{"compound": "KBiSe2", "space_group": "R-3m, #166", "method": "LDA", "volume [Å³ per atom]": 28.6, "experimental value": "volume 30.22 Å³/atom (298 K, diffraction)"}